Computed values

Formula, Space group, Case, Theory, Volume [Å³ per atom], experimental value
orthorhombic ordered HgS0.75Se0.25, Pmn21, -, DFT-HSE06, 27, -
fluorite-type PtSn2, -, -, PET-OMAD-S (machine-learned potential), 22, volume = 22.25 Å³/atom (diffraction)
tetragonal ordered CaCuSb0.25As0.75, I4mm, -, DFT-HSE06, 21, -
rhombohedral CdGaAsS, R3m, -, PET-OMAD-S (machine-learned potential), 24, -
orthorhombic intermetallic HfRhNiCu, Pmmm, +0.8% biaxial strain in the (001) plane, r2SCAN+rVV10, 14, -
monoclinic NaBO2, Cc, -, DFT-PBEsol, 13, NaBO2 (R-3c): volume = 11.08 Å³/atom (diffraction)
trigonal TiNb3C2P2, P3m1, -, HSE03+SOC, 13, -
trigonal ordered PtS0.5Se1.25Te0.25, P3m1, +0.5% biaxial strain in the (0001) plane, rVV10, 22, -
tetragonal intermetallic Y3Au2In, P4/mmm, -1% biaxial strain in the (100) plane, DFT-PBEsol, 23, -
rhombohedral ordered Cd0.5Zn0.5Se, R3m, +1% biaxial strain in the (0001) plane, vdW-DF2, 29, -
trigonal scandium gallium aluminum antimonide ScGa4AlSb6, P3m1, -, DFT-PBEsol, 30, -
Ir3In2Al, P4/mmm, -, DFT-r2SCAN, 16, -
D0a TiCu3, -, -1% uniaxial strain along [100], PET-OMAD-S (machine-learned potential), 12, -
Rb3ZnF6, P-1, -, DFT-PBEsol, 18, -
trigonal ordered Hf0.5Zr0.5S2, P-3m1, +2.25% biaxial strain in the (0001) plane, rev-vdW-DF2, 23, -
rhombohedral zirconium titanium selenide ZrTi2Se6, R-3, -, r2SCAN+D3(BJ), 23, -
rhombohedral CdMg2S2Se, R3m, -, DFT-HSE06, 25, -
tetragonal copper indium aluminum telluride CuIn4AlTe8, P-42m, -, DFT-r2SCAN, 34, -
tetragonal intermetallic SrMgZnGa2, I-4m2, at 2 GPa, vdW-DF3-opt1, 21, -
cubic intermetallic HfRuAl2, F-43m, -, vdW-DF3-opt1, 16, -
hexagonal lead telluride PbTe, P63/mmc, +0.8% uniaxial strain along [11-20], PBEsol0, 34, unstrained PbTe (Fm-3m): volume = 29.18 Å³/atom (diffraction)
tetragonal intermetallic HfZrIn, P4/nmm, -, BEEF-vdW, 24, -
monoclinic hafnium tungsten sulfide HfW4S10, C2/m, -, rVV10, 20, -
rhombohedral BiFeO3, R3c, -2% biaxial strain in the (10-10) plane, PET-OMat-S (machine-learned potential), 13, "unstrained BiFeO3 (R3c): volume = 12.47 Å³/atom (295 K, diffraction)"
orthorhombic intermetallic Pd4Cu2InSn, Cmmm, -, DFT-PBEsol, 15, -
SrCO3, Imm2, -, DFT-PBEsol, 14, SrCO3 (Pnma): volume = 12.76 Å³/atom (diffraction)
tetragonal intermetallic Ta4Rh, I4/m, -, r2SCAN+SOC, 17, -
monoclinic Ge5Se6, C2/m, -, MACE-MPA-0 (machine-learned potential), 24, -
monoclinic Sb2STe2, C2/m, -, r2SCAN+D3(BJ), 30, -
orthorhombic lanthanum cobalt silver silicide LaCoAgSi2, F222, -, SevenNet-0 (machine-learned potential), 18, -
orthorhombic yttrium lutetium tantalum oxide YLu2TaO7, Cmcm, -, DFT-r2SCAN, 13, -
BaSr2CaO4, P4/mmm, -, r2SCAN+D3(BJ)-ATM, 17, -